Simulation summary

Formula	Space group	Case	experiment	Method	Result
Ge2SSe3	-	sheet	-	PBEsol	lattice constant a 3.505 Å; b-axis length 6.124 Å; separation of the outermost nuclei along the surface normal 3.046 Å
CdCs4AsP	R3m	Li-for-Cd substitution, 1 in 4	-	PBEsol	lattice constant a 6.140 Å; cell parameter along the c axis 28.46 Å; average distance from the impurity site to the 2 nearest atoms 2.397 Å; volumetric strain based on volume per atom -0.914 %
Bi2S2Se	-	sheet	-	PBE	lattice constant a 4.089 Å; nearest-neighbor distance averaged over all atoms 2.845 Å; separation of the outermost nuclei along the surface normal 6.747 Å; average distance from S to its 3 nearest neighbors 2.877 Å
Ga2ZnO4	I4_1/amd	-	-	PBEsol	lattice constant a 5.906 Å; cell parameter along the c axis 8.349 Å
In3P2As	P-3m1	Si-for-P substitution, 1 in 8	-	r2SCAN	lattice constant a 3.935 Å; cell parameter along the c axis 9.675 Å; average distance from the impurity site to the 6 nearest atoms 2.801 Å; volumetric strain based on volume per atom 0.613 %
LaYAl2O6	R32	Sn substituting for Al, 1 in 8	-	PBE	lattice constant a 5.443 Å; cell parameter along the c axis 13.21 Å; average distance from the impurity site to the 6 nearest atoms 2.165 Å; volumetric strain based on volume per atom 4.549 %
Ti2CN	R-3m	-	-	PBE	lattice constant a 3.031 Å; cell parameter along the c axis 14.90 Å; ρ 5.116 g/cm3; nearest-neighbor distance averaged over all atoms 2.143 Å; separation of the closest pair of atoms 2.139 Å
Ge2Si	P3m1	Ga-for-Si substitution (site 1 of 2), under +4.5% of biaxial strain in the (0001) plane ({111} on the underlying cubic axes), 1 in 8	-	PBEsol	lattice constant a 4.138 Å; cell parameter along the c axis 9.529 Å; average distance from the impurity site to the 4 nearest atoms 2.488 Å; volumetric strain based on volume per atom 0.323 %
GaSe	P-6m2	-	a = 3.743 Å (ε)	PBE+D3(BJ)	lattice constant a 3.781 Å; cell parameter along the c axis 15.89 Å
Co3La2	Cmce	-	a = 4.853, b = 10.35, c = 7.801 Å (on the paper's own axes)	PBEsol	lattice constant a 4.710 Å; b-axis length 10.12 Å; cell parameter along the c axis 7.588 Å
WMoSe2Te2	P3m1	-	-	rev-vdW-DF2	lattice constant a 3.416 Å; cell parameter along the c axis 27.13 Å
orthorhombic perovskite NbKO3	-	W-for-Nb substitution, under -1% of biaxial strain in the (100) plane, 25% W	-	PBEsol	lattice constant a 3.968 Å; b-axis length 5.625 Å; cell parameter along the c axis 5.641 Å; average distance from the impurity site to the 6 nearest atoms 1.947 Å; volumetric strain based on volume per atom -0.363 %
NbTaO5	Pm	-	-	PBEsol	lattice constant a 3.832 Å; b-axis length 3.847 Å; cell parameter along the c axis 6.763 Å; ρ 6.128 g/cm3; nearest-neighbor distance averaged over all atoms 1.920 Å; average distance from Ta to its 6 nearest neighbors 1.979 Å
Mo4S3Se2Te3	Cm	-	-	rev-vdW-DF2	lattice constant a 26.96 Å; b-axis length 3.337 Å; cell parameter along the c axis 5.764 Å
Ge5Si3	R3m	Sb substituting for Si (site 1 of 3), 1 in 12	-	PBEsol	lattice constant a 3.988 Å; cell parameter along the c axis 38.78 Å; average distance from the impurity site to the 4 nearest atoms 2.625 Å; volumetric strain based on volume per atom 2.104 %
zinc-blende InAs	F-43m	S-for-As substitution, 1 in 16	-	PBEsol	lattice constant a 6.087 Å; average distance from the impurity site to the 4 nearest atoms 2.648 Å; volumetric strain based on volume per atom 0.411 %
Hf2S2SeTe	-	sheet	-	PBE	lattice constant a 3.750 Å; b-axis length 6.500 Å; nearest-neighbor distance averaged over all atoms 2.626 Å; separation of the outermost nuclei along the surface normal 3.272 Å; average distance from Hf to its 6 nearest neighbors 2.672 Å
Zn2AuCo	P4/mmm	-	-	PBE	lattice constant a 3.096 Å; cell parameter along the c axis 5.825 Å; ρ 11.50 g/cm3; nearest-neighbor distance averaged over all atoms 2.585 Å; separation of the closest pair of atoms 2.536 Å
L12 Pd3Fe	Pm-3m	-	a = 3.849 Å	PBEsol	lattice constant a 3.824 Å; ρ 11.14 g/cm3; nearest-neighbor distance averaged over all atoms 2.704 Å; separation of the closest pair of atoms 2.704 Å
NiCoSi2	Pmn2_1	-	-	PBE	lattice constant a 3.159 Å; b-axis length 5.221 Å; cell parameter along the c axis 5.801 Å; ρ 6.033 g/cm3; nearest-neighbor distance averaged over all atoms 2.278 Å; separation of the closest pair of atoms 2.264 Å
In4Se3S	P3m1	Cl substituting for S, 1 in 4	-	PBE+D3(BJ)	lattice constant a 4.018 Å; cell parameter along the c axis 16.67 Å; average distance from the impurity site to the 3 nearest atoms 2.751 Å; volumetric strain based on volume per atom 0.910 %
ordered Ga0.6Al0.4Sb	I-4m2	-	-	PBE	lattice constant a 4.407 Å; cell parameter along the c axis 31.01 Å; ρ 4.809 g/cm3; nearest-neighbor distance averaged over all atoms 2.694 Å; separation of the closest pair of atoms 2.691 Å
Sr2MgB2O6	C2/m	Ge substituting for B, 16.7% Ge	-	PBE	lattice constant a 9.244 Å; b-axis length 5.290 Å; cell parameter along the c axis 6.289 Å; average distance from the impurity site to the 3 nearest atoms 1.775 Å; volumetric strain based on volume per atom 4.410 %
AuCrS2	R-3m	-	a = 3.502, c = 21.531 Å (powder X-ray diffraction)	PBEsol	lattice constant a 3.451 Å; cell parameter along the c axis 21.28 Å